DFT results

Task: estimate the r2SCAN+rVV10 result for orthorhombic ZnGeN2 (space group Pna21).
Answer: a-axis lattice thermal conductivity at 300 K (r2SCAN, phonon BTE) 64.75 W m-1 K-1, b-axis κl at T = 300 K obtained by solving the BTE with the r²SCAN functional 66.55 W m-1 K-1, r2SCAN BTE lattice thermal conductivity along c at 300 K 69.21 W m-1 K-1, r2SCAN BTE mean free path Λ50 at 50% thermal conductivity accumulation at 300 K 468.1 nm, average lattice thermal conductivity κL at 300 K without isotope scattering (Boltzmann transport equation, r2SCAN) 72.56 W m-1 K-1 and proportion of heat-carrying phonon scattering due to four-phonon interactions in an r2SCAN BTE calculation at 300 K 3.7 %

Q: What does r2SCAN+rVV10 give for YNiSb (space group F-43m)?
A: The a-axis lattice thermal conductivity at 300 K (r2SCAN, phonon BTE) is 9.77 W m-1 K-1, the b-axis κl at T = 300 K obtained by solving the BTE with the r²SCAN functional is 9.77 W m-1 K-1, the r2SCAN BTE lattice thermal conductivity along c at 300 K is 9.77 W m-1 K-1, the r2SCAN BTE mean free path Λ50 at 50% thermal conductivity accumulation at 300 K is 23.5 nm, the average lattice thermal conductivity κL at 300 K without isotope scattering (Boltzmann transport equation, r2SCAN) is 10.03 W m-1 K-1 and the proportion of heat-carrying phonon scattering due to four-phonon interactions in an r2SCAN BTE calculation at 300 K is 10.4 %.
In experiments on it, the thermal conductivity is 2.3 W/(m K) (300 K, lattice part).

Task: estimate the DFT-r2SCAN result for Ca2Ge3O8 (space group C2/m).
Answer: a-axis lattice thermal conductivity at 300 K (r2SCAN, phonon BTE) 7.41 W m-1 K-1, b-axis κl at T = 300 K obtained by solving the BTE with the r²SCAN functional 6.07 W m-1 K-1, r2SCAN BTE lattice thermal conductivity along c at 300 K 10.00 W m-1 K-1, r2SCAN BTE mean free path Λ50 at 50% thermal conductivity accumulation at 300 K 43.2 nm, average lattice thermal conductivity κL at 300 K without isotope scattering (Boltzmann transport equation, r2SCAN) 7.67 W m-1 K-1 and proportion of heat-carrying phonon scattering due to four-phonon interactions in an r2SCAN BTE calculation at 300 K 6.2 %

Task: estimate the DFT-r2SCAN result for Ho₃ScO₆ (space group R-3).
Answer: a-axis lattice thermal conductivity at 300 K (r2SCAN, phonon BTE) 12.94 W m-1 K-1, b-axis κl at T = 300 K obtained by solving the BTE with the r²SCAN functional 12.94 W m-1 K-1, r2SCAN BTE lattice thermal conductivity along c at 300 K 11.35 W m-1 K-1, r2SCAN BTE mean free path Λ50 at 50% thermal conductivity accumulation at 300 K 135.0 nm, average lattice thermal conductivity κL at 300 K without isotope scattering (Boltzmann transport equation, r2SCAN) 12.41 W m-1 K-1 and proportion of heat-carrying phonon scattering due to four-phonon interactions in an r2SCAN BTE calculation at 300 K 2.5 %

Q: What does r2SCAN+rVV10 give for Cd₅TeS₄ (space group I-4m2)?
A: The a-axis lattice thermal conductivity at 300 K (r2SCAN, phonon BTE) is 3.99 W m-1 K-1, the b-axis κl at T = 300 K obtained by solving the BTE with the r²SCAN functional is 3.99 W m-1 K-1, the r2SCAN BTE lattice thermal conductivity along c at 300 K is 2.46 W m-1 K-1, the r2SCAN BTE mean free path Λ50 at 50% thermal conductivity accumulation at 300 K is 29.8 nm, the average lattice thermal conductivity κL at 300 K without isotope scattering (Boltzmann transport equation, r2SCAN) is 3.55 W m-1 K-1 and the 4ph share of heat-carrying phonon scattering at T = 300 K in vdW-corrected r2SCAN is 28.9 %.

Task: estimate the r2SCAN+rVV10 result for Ag2In2SeS3 (space group C2).
Answer: a-axis lattice thermal conductivity at 300 K (r2SCAN, phonon BTE) 0.62 W m-1 K-1, b-axis κl at T = 300 K obtained by solving the BTE with the r²SCAN functional 0.45 W m-1 K-1, r2SCAN BTE lattice thermal conductivity along c at 300 K 0.57 W m-1 K-1, r2SCAN BTE mean free path Λ50 at 50% thermal conductivity accumulation at 300 K 3.4 nm, average lattice thermal conductivity κL at 300 K without isotope scattering (Boltzmann transport equation, r2SCAN) 0.53 W m-1 K-1 and proportion of heat-carrying phonon scattering due to four-phonon interactions in an r2SCAN BTE calculation at 300 K 37.0 %

Q: What does DFT-r2SCAN give for Ca3Al3N5 (space group P-1)?
A: The a-axis lattice thermal conductivity at 300 K (r2SCAN, phonon BTE) is 6.08 W m-1 K-1, the b-axis κl at T = 300 K obtained by solving the BTE with the r²SCAN functional is 4.93 W m-1 K-1, the r2SCAN BTE lattice thermal conductivity along c at 300 K is 5.70 W m-1 K-1, the r2SCAN BTE mean free path Λ50 at 50% thermal conductivity accumulation at 300 K is 48.0 nm, the average lattice thermal conductivity κL at 300 K without isotope scattering (Boltzmann transport equation, r2SCAN) is 5.42 W m-1 K-1 and the proportion of heat-carrying phonon scattering due to four-phonon interactions in an r2SCAN BTE calculation at 300 K is 10.8 %.

Task: estimate the DFT-r2SCAN result for tetragonal zircon bismuth vanadate.
Answer: a-axis lattice thermal conductivity at 300 K (r2SCAN, phonon BTE) 1.60 W m-1 K-1, b-axis κl at T = 300 K obtained by solving the BTE with the r²SCAN functional 1.60 W m-1 K-1, r2SCAN BTE lattice thermal conductivity along c at 300 K 2.50 W m-1 K-1, r2SCAN BTE mean free path Λ50 at 50% thermal conductivity accumulation at 300 K 3.9 nm, average lattice thermal conductivity κL at 300 K without isotope scattering (Boltzmann transport equation, r2SCAN) 1.90 W m-1 K-1 and proportion of heat-carrying phonon scattering due to four-phonon interactions in an r2SCAN BTE calculation at 300 K 18.0 %
Experimentally, BiVO4 (C2/c) has a thermal conductivity of 1.74 W/(m K) (polycrystal, 96% dense, 295 K, laser flash diffusivity with DSC heat capacity).

Task: estimate the DFT-r2SCAN result for Lu3Mg2CrS8 (space group R-3m) (remark: without scattering by spins).
Answer: a-axis lattice thermal conductivity at 300 K (r2SCAN, phonon BTE) 8.99 W m-1 K-1, b-axis κl at T = 300 K obtained by solving the BTE with the r²SCAN functional 8.99 W m-1 K-1, r2SCAN BTE lattice thermal conductivity along c at 300 K 7.67 W m-1 K-1, average lattice thermal conductivity κL at 300 K without isotope scattering (Boltzmann transport equation, r2SCAN) 8.59 W m-1 K-1 and maximum directional lattice thermal conductivity at 300 K from the Boltzmann transport equation with r2SCAN 8.99 W m-1 K-1

Task: estimate the DFT-r2SCAN result for K₂AgSb (space group Cmcm).
Answer: a-axis lattice thermal conductivity at 300 K (r2SCAN, phonon BTE) 0.87 W m-1 K-1, b-axis κl at T = 300 K obtained by solving the BTE with the r²SCAN functional 0.84 W m-1 K-1, r2SCAN BTE lattice thermal conductivity along c at 300 K 1.04 W m-1 K-1, r2SCAN BTE mean free path Λ50 at 50% thermal conductivity accumulation at 300 K 15.3 nm, average lattice thermal conductivity κL at 300 K without isotope scattering (Boltzmann transport equation, r2SCAN) 0.92 W m-1 K-1 and proportion of heat-carrying phonon scattering due to four-phonon interactions in an r2SCAN BTE calculation at 300 K 15.1 %

Task: estimate the DFT-r2SCAN result for MgCd₄O₅ (space group I-4).
Answer: a-axis lattice thermal conductivity at 300 K (r2SCAN, phonon BTE) 8.32 W m-1 K-1, b-axis κl at T = 300 K obtained by solving the BTE with the r²SCAN functional 8.32 W m-1 K-1, r2SCAN BTE lattice thermal conductivity along c at 300 K 6.60 W m-1 K-1, r2SCAN BTE mean free path Λ50 at 50% thermal conductivity accumulation at 300 K 86.3 nm, average lattice thermal conductivity κL at 300 K without isotope scattering (Boltzmann transport equation, r2SCAN) 7.90 W m-1 K-1 and proportion of heat-carrying phonon scattering due to four-phonon interactions in an r2SCAN BTE calculation at 300 K 12.8 %

Q: What does DFT-r2SCAN give for MgBe2Se3 (space group Cc)?
A: The a-axis lattice thermal conductivity at 300 K (r2SCAN, phonon BTE) is 20.03 W m-1 K-1, the b-axis κl at T = 300 K obtained by solving the BTE with the r²SCAN functional is 18.99 W m-1 K-1, the r2SCAN BTE lattice thermal conductivity along c at 300 K is 19.29 W m-1 K-1, the r2SCAN BTE mean free path Λ50 at 50% thermal conductivity accumulation at 300 K is 153.3 nm, the average lattice thermal conductivity κL at 300 K without isotope scattering (Boltzmann transport equation, r2SCAN) is 21.54 W m-1 K-1 and the proportion of heat-carrying phonon scattering due to four-phonon interactions in an r2SCAN BTE calculation at 300 K is 6.3 %.

Q: What does DFT-r2SCAN give for γ-germanium nitride (space group Fd-3m)?
A: The a-axis lattice thermal conductivity at 300 K (r2SCAN, phonon BTE) is 51.81 W m-1 K-1, the b-axis κl at T = 300 K obtained by solving the BTE with the r²SCAN functional is 51.81 W m-1 K-1, the r2SCAN BTE lattice thermal conductivity along c at 300 K is 51.81 W m-1 K-1, the r2SCAN BTE mean free path Λ50 at 50% thermal conductivity accumulation at 300 K is 267.3 nm, the average lattice thermal conductivity κL at 300 K without isotope scattering (Boltzmann transport equation, r2SCAN) is 55.48 W m-1 K-1 and the proportion of heat-carrying phonon scattering due to four-phonon interactions in an r2SCAN BTE calculation at 300 K is 2.1 %.

Q: What does r2SCAN+rVV10 give for Mg₄CdSe₅ (space group P3m1)?
A: The a-axis lattice thermal conductivity at 300 K (r2SCAN, phonon BTE) is 10.02 W m-1 K-1, the b-axis κl at T = 300 K obtained by solving the BTE with the r²SCAN functional is 10.02 W m-1 K-1, the r2SCAN BTE lattice thermal conductivity along c at 300 K is 3.66 W m-1 K-1, the r2SCAN BTE mean free path Λ50 at 50% thermal conductivity accumulation at 300 K is 47.6 nm, the average lattice thermal conductivity κL at 300 K without isotope scattering (Boltzmann transport equation, r2SCAN) is 8.41 W m-1 K-1 and the proportion of heat-carrying phonon scattering due to four-phonon interactions in an r2SCAN BTE calculation at 300 K is 17.3 %.

Task: estimate the DFT-r2SCAN result for Mg₂InSbN₄ (space group Pmn2₁).
Answer: a-axis lattice thermal conductivity at 300 K (r2SCAN, phonon BTE) 61.15 W m-1 K-1, b-axis κl at T = 300 K obtained by solving the BTE with the r²SCAN functional 37.26 W m-1 K-1, r2SCAN BTE lattice thermal conductivity along c at 300 K 48.06 W m-1 K-1, r2SCAN BTE mean free path Λ50 at 50% thermal conductivity accumulation at 300 K 291.0 nm, average lattice thermal conductivity κL at 300 K without isotope scattering (Boltzmann transport equation, r2SCAN) 50.13 W m-1 K-1 and proportion of heat-carrying phonon scattering due to four-phonon interactions in an r2SCAN BTE calculation at 300 K 3.4 %

Q: What does DFT-r2SCAN give for Li₄Ca₃Si₂N₆ (space group C2/m)?
A: The a-axis lattice thermal conductivity at 300 K (r2SCAN, phonon BTE) is 4.54 W m-1 K-1, the b-axis κl at T = 300 K obtained by solving the BTE with the r²SCAN functional is 3.81 W m-1 K-1, the r2SCAN BTE lattice thermal conductivity along c at 300 K is 4.62 W m-1 K-1, the r2SCAN BTE mean free path Λ50 at 50% thermal conductivity accumulation at 300 K is 12.2 nm, the average lattice thermal conductivity κL at 300 K without isotope scattering (Boltzmann transport equation, r2SCAN) is 4.39 W m-1 K-1 and the proportion of heat-carrying phonon scattering due to four-phonon interactions in an r2SCAN BTE calculation at 300 K is 11.0 %.

Task: estimate the DFT-r2SCAN result for Sc₂(CN₂)₃ (scandium carbodiimide) (space group R-3c).
Answer: a-axis lattice thermal conductivity at 300 K (r2SCAN, phonon BTE) 3.96 W m-1 K-1, b-axis κl at T = 300 K obtained by solving the BTE with the r²SCAN functional 3.96 W m-1 K-1, r2SCAN BTE lattice thermal conductivity along c at 300 K 5.76 W m-1 K-1, r2SCAN BTE mean free path Λ50 at 50% thermal conductivity accumulation at 300 K 13.2 nm, average lattice thermal conductivity κL at 300 K without isotope scattering (Boltzmann transport equation, r2SCAN) 4.56 W m-1 K-1 and proportion of heat-carrying phonon scattering due to four-phonon interactions in an r2SCAN BTE calculation at 300 K 43.4 %

Task: estimate the r2SCAN+rVV10 result for SiSeS (space group P2₁/c).
Answer: a-axis lattice thermal conductivity at 300 K (r2SCAN, phonon BTE) 1.44 W m-1 K-1, b-axis κl at T = 300 K obtained by solving the BTE with the r²SCAN functional 3.62 W m-1 K-1, r2SCAN BTE lattice thermal conductivity along c at 300 K 6.88 W m-1 K-1, r2SCAN BTE mean free path Λ50 at 50% thermal conductivity accumulation at 300 K 32.4 nm, average lattice thermal conductivity κL at 300 K without isotope scattering (Boltzmann transport equation, r2SCAN) 4.07 W m-1 K-1 and proportion of heat-carrying phonon scattering due to four-phonon interactions in an r2SCAN BTE calculation at 300 K 10.1 %

Task: estimate the DFT-r2SCAN result for BiMg₂FeO₆ (space group R3) (remark: without scattering by spins).
Answer: a-axis lattice thermal conductivity at 300 K (r2SCAN, phonon BTE) 7.80 W m-1 K-1, b-axis κl at T = 300 K obtained by solving the BTE with the r²SCAN functional 7.80 W m-1 K-1, r2SCAN BTE lattice thermal conductivity along c at 300 K 8.38 W m-1 K-1, average lattice thermal conductivity κL at 300 K without isotope scattering (Boltzmann transport equation, r2SCAN) 8.02 W m-1 K-1 and maximum directional lattice thermal conductivity at 300 K from the Boltzmann transport equation with r2SCAN 8.38 W m-1 K-1

Q: What does DFT-r2SCAN give for LiBeAs (space group P4/nmm)?
A: The a-axis lattice thermal conductivity at 300 K (r2SCAN, phonon BTE) is 9.97 W m-1 K-1, the b-axis κl at T = 300 K obtained by solving the BTE with the r²SCAN functional is 9.97 W m-1 K-1, the r2SCAN BTE lattice thermal conductivity along c at 300 K is 4.60 W m-1 K-1, the r2SCAN BTE mean free path Λ50 at 50% thermal conductivity accumulation at 300 K is 17.5 nm, the average lattice thermal conductivity κL at 300 K without isotope scattering (Boltzmann transport equation, r2SCAN) is 8.20 W m-1 K-1 and the four-phonon contribution to the total scattering rate of heat-carrying phonons at 300 K (r2SCAN) is 9.6 %.

Task: estimate the DFT-r2SCAN result for PbCd6O8 (space group Fm-3m).
Answer: a-axis lattice thermal conductivity at 300 K (r2SCAN, phonon BTE) 3.76 W m-1 K-1, b-axis κl at T = 300 K obtained by solving the BTE with the r²SCAN functional 3.76 W m-1 K-1, r2SCAN BTE lattice thermal conductivity along c at 300 K 3.76 W m-1 K-1, r2SCAN BTE mean free path Λ50 at 50% thermal conductivity accumulation at 300 K 48.1 nm, average lattice thermal conductivity κL at 300 K without isotope scattering (Boltzmann transport equation, r2SCAN) 3.78 W m-1 K-1 and proportion of heat-carrying phonon scattering due to four-phonon interactions in an r2SCAN BTE calculation at 300 K 9.3 %

Task: estimate the DFT-r2SCAN result for calcite-type ScBO3 (space group R-3c).
Answer: a-axis lattice thermal conductivity at 300 K (r2SCAN, phonon BTE) 18.33 W m-1 K-1, b-axis κl at T = 300 K obtained by solving the BTE with the r²SCAN functional 18.33 W m-1 K-1, r2SCAN BTE lattice thermal conductivity along c at 300 K 17.15 W m-1 K-1, r2SCAN BTE mean free path Λ50 at 50% thermal conductivity accumulation at 300 K 32.9 nm, average lattice thermal conductivity κL at 300 K without isotope scattering (Boltzmann transport equation, r2SCAN) 18.13 W m-1 K-1 and proportion of heat-carrying phonon scattering due to four-phonon interactions in an r2SCAN BTE calculation at 300 K 4.7 %
Measurements on ScBO3 (R-3c) find a thermal conductivity of 23 W/(m K) (along c, 300 K, absolute steady-state longitudinal heat flow).

Task: estimate the DFT-r2SCAN result for ZrSnO₄ (space group Cmmm).
Answer: a-axis lattice thermal conductivity at 300 K (r2SCAN, phonon BTE) 24.21 W m-1 K-1, b-axis κl at T = 300 K obtained by solving the BTE with the r²SCAN functional 25.82 W m-1 K-1, r2SCAN BTE lattice thermal conductivity along c at 300 K 39.23 W m-1 K-1, r2SCAN BTE mean free path Λ50 at 50% thermal conductivity accumulation at 300 K 63.0 nm, average lattice thermal conductivity κL at 300 K without isotope scattering (Boltzmann transport equation, r2SCAN) 30.60 W m-1 K-1 and proportion of heat-carrying phonon scattering due to four-phonon interactions in an r2SCAN BTE calculation at 300 K 4.0 %

Task: estimate the DFT-r2SCAN result for spinel CdSc₂S₄.
Answer: a-axis lattice thermal conductivity at 300 K (r2SCAN, phonon BTE) 6.74 W m-1 K-1, b-axis κl at T = 300 K obtained by solving the BTE with the r²SCAN functional 6.74 W m-1 K-1, r2SCAN BTE lattice thermal conductivity along c at 300 K 6.74 W m-1 K-1, r2SCAN BTE mean free path Λ50 at 50% thermal conductivity accumulation at 300 K 112.3 nm, average lattice thermal conductivity κL at 300 K without isotope scattering (Boltzmann transport equation, r2SCAN) 6.79 W m-1 K-1 and proportion of heat-carrying phonon scattering due to four-phonon interactions in an r2SCAN BTE calculation at 300 K 7.6 %

Q: What does r2SCAN+rVV10 give for rhombohedral antimony telluride (space group R-3m)?
A: The a-axis lattice thermal conductivity at 300 K (r2SCAN, phonon BTE) is 2.05 W m-1 K-1, the b-axis κl at T = 300 K obtained by solving the BTE with the r²SCAN functional is 2.05 W m-1 K-1, the r2SCAN BTE lattice thermal conductivity along c at 300 K is 0.71 W m-1 K-1, the r2SCAN BTE mean free path Λ50 at 50% thermal conductivity accumulation at 300 K is 14.9 nm, the average lattice thermal conductivity κL at 300 K without isotope scattering (Boltzmann transport equation, r2SCAN) is 1.61 W m-1 K-1 and the proportion of heat-carrying phonon scattering due to four-phonon interactions in an r2SCAN BTE calculation at 300 K is 9.2 %.
When it is measured, the thermal conductivity is 4 W/(m K) (in the basal plane, bulk, approximate) and the thermal conductivity is 1 W/(m K) (along c, bulk, approximate).

Q: What does r2SCAN+rVV10 give for CdZn₂O₃ (space group Cc)?
A: The a-axis lattice thermal conductivity at 300 K (r2SCAN, phonon BTE) is 9.83 W m-1 K-1, the b-axis κl at T = 300 K obtained by solving the BTE with the r²SCAN functional is 8.23 W m-1 K-1, the r2SCAN BTE lattice thermal conductivity along c at 300 K is 9.53 W m-1 K-1, the r2SCAN BTE mean free path Λ50 at 50% thermal conductivity accumulation at 300 K is 45.1 nm, the average lattice thermal conductivity κL at 300 K without isotope scattering (Boltzmann transport equation, r2SCAN) is 9.51 W m-1 K-1 and the proportion of heat-carrying phonon scattering due to four-phonon interactions in an r2SCAN BTE calculation at 300 K is 12.0 %.

Q: What does DFT-r2SCAN give for CsDyS2 (space group P63/mmc)?
A: The a-axis lattice thermal conductivity at 300 K (r2SCAN, phonon BTE) is 4.36 W m-1 K-1, the b-axis κl at T = 300 K obtained by solving the BTE with the r²SCAN functional is 4.36 W m-1 K-1, the r2SCAN BTE lattice thermal conductivity along c at 300 K is 2.26 W m-1 K-1, the r2SCAN BTE mean free path Λ50 at 50% thermal conductivity accumulation at 300 K is 25.0 nm, the average lattice thermal conductivity κL at 300 K without isotope scattering (Boltzmann transport equation, r2SCAN) is 3.68 W m-1 K-1 and the proportion of heat-carrying phonon scattering due to four-phonon interactions in an r2SCAN BTE calculation at 300 K is 11.0 %.

Task: estimate the r2SCAN+rVV10 result for SnGeTe₂ (space group Pm).
Answer: a-axis lattice thermal conductivity at 300 K (r2SCAN, phonon BTE) 2.19 W m-1 K-1, b-axis κl at T = 300 K obtained by solving the BTE with the r²SCAN functional 2.93 W m-1 K-1, r2SCAN BTE lattice thermal conductivity along c at 300 K 2.19 W m-1 K-1, r2SCAN BTE mean free path Λ50 at 50% thermal conductivity accumulation at 300 K 8.8 nm, average lattice thermal conductivity κL at 300 K without isotope scattering (Boltzmann transport equation, r2SCAN) 2.47 W m-1 K-1 and proportion of heat-carrying phonon scattering due to four-phonon interactions in an r2SCAN BTE calculation at 300 K 13.0 %

Task: estimate the r2SCAN+rVV10 result for Ca₂SnSe₄ (space group Cmmm).
Answer: a-axis lattice thermal conductivity at 300 K (r2SCAN, phonon BTE) 3.25 W m-1 K-1, b-axis κl at T = 300 K obtained by solving the BTE with the r²SCAN functional 3.07 W m-1 K-1, r2SCAN BTE lattice thermal conductivity along c at 300 K 6.41 W m-1 K-1, r2SCAN BTE mean free path Λ50 at 50% thermal conductivity accumulation at 300 K 17.9 nm, average lattice thermal conductivity κL at 300 K without isotope scattering (Boltzmann transport equation, r2SCAN) 4.33 W m-1 K-1 and proportion of heat-carrying phonon scattering due to four-phonon interactions in an r2SCAN BTE calculation at 300 K 7.4 %

Q: What does DFT-r2SCAN give for Ag2InBSe4 (space group I-4)?
A: The a-axis lattice thermal conductivity at 300 K (r2SCAN, phonon BTE) is 0.58 W m-1 K-1, the b-axis κl at T = 300 K obtained by solving the BTE with the r²SCAN functional is 0.58 W m-1 K-1, the r2SCAN BTE lattice thermal conductivity along c at 300 K is 0.45 W m-1 K-1, the r2SCAN BTE mean free path Λ50 at 50% thermal conductivity accumulation at 300 K is 3.6 nm, the average lattice thermal conductivity κL at 300 K without isotope scattering (Boltzmann transport equation, r2SCAN) is 0.54 W m-1 K-1 and the proportion of heat-carrying phonon scattering due to four-phonon interactions in an r2SCAN BTE calculation at 300 K is 28.5 %.

Q: What does r2SCAN+rVV10 give for Mg2CdZnS4 (space group I-42m)?
A: The a-axis lattice thermal conductivity at 300 K (r2SCAN, phonon BTE) is 10.53 W m-1 K-1, the b-axis κl at T = 300 K obtained by solving the BTE with the r²SCAN functional is 10.53 W m-1 K-1, the r2SCAN BTE lattice thermal conductivity along c at 300 K is 7.90 W m-1 K-1, the r2SCAN BTE mean free path Λ50 at 50% thermal conductivity accumulation at 300 K is 133.4 nm, the average lattice thermal conductivity κL at 300 K without isotope scattering (Boltzmann transport equation, r2SCAN) is 9.93 W m-1 K-1 and the proportion of heat-carrying phonon scattering due to four-phonon interactions in an r2SCAN BTE calculation at 300 K is 11.2 %.

Q: What does DFT-r2SCAN give for columbite-type calcium metaniobate?
A: The a-axis lattice thermal conductivity at 300 K (r2SCAN, phonon BTE) is 3.14 W m-1 K-1, the b-axis κl at T = 300 K obtained by solving the BTE with the r²SCAN functional is 2.98 W m-1 K-1, the r2SCAN BTE lattice thermal conductivity along c at 300 K is 5.77 W m-1 K-1, the r2SCAN BTE mean free path Λ50 at 50% thermal conductivity accumulation at 300 K is 18.7 nm, the average lattice thermal conductivity κL at 300 K without isotope scattering (Boltzmann transport equation, r2SCAN) is 4.00 W m-1 K-1 and the proportion of heat-carrying phonon scattering due to four-phonon interactions in an r2SCAN BTE calculation at 300 K is 7.1 %.